ordered Mg0.75Zn0.25O in Cmmm, -2.4% [010] uniaxial strain by DFT-PBEsol => volume per atom 9 Å3/atom
GdPd3 in Pm-3m, (110) biaxial strain, ε = +0.8% by MACE-MPA-0 (machine-learned potential) => volume per atom 18 Å3/atom [expt.: unstrained GdPd3 (Pm-3m): volume 16.98 Å³/atom (diffraction)]
CsSnClI2 in Pmmm, -1.5% [010] uniaxial strain by PBE+D3(BJ) => volume per atom 41 Å3/atom
inverse trirutile Cr2WO6, alternating spin-up and spin-down (100) planes by DFT-PBEsol => volume per atom 10 Å3/atom [expt.: Cr2WO6 (P42/mnm): volume 10.28 Å³/atom (diffraction)]
NbVReWS8 in Pmm2 by PBE+D3(BJ) => volume per atom 17 Å3/atom
orthorhombic NiSi in Pnma, (001) biaxial strain, ε = +2% by DFT-PBE => volume per atom 12 Å3/atom [expt.: unstrained NiSi (Pnma): volume 12.10 Å³/atom (diffraction)]
NbW3S8 in Pmm2 by GFN1-xTB (tight binding) => volume per atom 17 Å3/atom
AuSi2N3 in Cmc21, +2.4% biaxial strain in the (100) plane by DFT-r2SCAN => volume per atom 11 Å3/atom
ordered In0.5Ga0.5P in Pmn21, (001) biaxial strain, ε = -1.5% by MACE-MPA-0 (machine-learned potential) => volume per atom 23 Å3/atom
double perovskite Ba2ScNbO6, (001) biaxial strain, ε = -1.6% by PET-OMat-S+D3(BJ) (machine-learned potential) => volume per atom 14 Å3/atom
L12 TaCo3 in Pm-3m, -1.5% biaxial strain in the (111) plane by CHGNet 0.3.0 (machine-learned potential) => volume per atom 12 Å3/atom [expt.: unstrained TaCo3 (Pm-3m): volume 12.36 Å³/atom (diffraction)]
Nb7Co6 in R-3m, (0001) biaxial strain, ε = +3% by DFT-PBE => volume per atom 15 Å3/atom
Pb8S2Se5Te in Pm by rev-vdW-DF2 => volume per atom 29 Å3/atom
Sc2InGaS6 in Cm, -2% biaxial strain in the (001) plane by PET-OMat-S (machine-learned potential) => volume per atom 22 Å3/atom
hexagonal close-packed Pd by DFT-PBE => volume per atom 15 Å3/atom [expt.: Pd (Fm-3m): volume 14.71 Å³/atom (diffraction)]
TiNb2N3 in I4/mmm, +1% uniaxial strain along [110] by PET-OMat-S (machine-learned potential) => volume per atom 11 Å3/atom
ordered AlAs0.5Sb0.5 in P-4m2 by DFT-PBEsol => volume per atom 26 Å3/atom
double perovskite Cs2NaScCl6 by DFT-PBEsol => volume per atom 28 Å3/atom
Ta3Nb4N7 in I4/mmm, I4/mmm configuration, 19% heteroatomic pairs by PET-OMat-S (machine-learned potential) => volume per atom 11 Å3/atom
B1 ZrN by DFT-PBE => volume per atom 12 Å3/atom [expt.: volume 11.99 Å³/atom (diffraction)]
Cs2NaYCl6 in Fm-3m by PET-OMAD-S (machine-learned potential) => volume per atom 30 Å3/atom [expt.: volume 30.97 Å³/atom (diffraction)]
PtNi3 in Cmmm by MEAM (force field) => volume per atom 12 Å3/atom
Nb2CN in P4/nmm by DFT-PBE => volume per atom 11 Å3/atom
Pt3NiGeSi3 in Pm, -1.6% biaxial strain in the (001) plane by DFT-PBE => volume per atom 15 Å3/atom
CsBr in P63/mmc by DFT-PBE => volume per atom 62 Å3/atom
NaPtFeO3 in Fddd by PBE+U => volume per atom 12 Å3/atom
W6HgSiSe6 in P-6 by PET-OMAD-S (machine-learned potential) => volume per atom 19 Å3/atom
L10 FePd by PET-OMat-S (machine-learned potential) => volume per atom 13 Å3/atom
TiSn3S8 in R-3m, (0001) biaxial strain, ε = +2.25% by DFT-PBEsol => volume per atom 23 Å3/atom
Ge2BiSbTe5 in R3m, (0001) biaxial strain, ε = -1.6% by rev-vdW-DF2 => volume per atom 31 Å3/atom
orthorhombic perovskite BaTiO3 by revPBE => volume per atom 14 Å3/atom [expt.: volume 12.87 Å³/atom (diffraction)]
TaW2 in Fmmm by DFT-PBEsol => volume per atom 16 Å3/atom